First-principles data

Formula  Space group  System  Functional  Result  expt.
InSbTe₃  C2/m, #12  2D sheet, 2L  PBE+D3(BJ)  cleavage energy 0.4 J/m²  -
NaCl-type lithium hydride  -  -  MACE-MPA-0 (machine-learned potential)  volume per atom 8 Å^3/atom  volume = 8.16 Å³/atom (diffraction)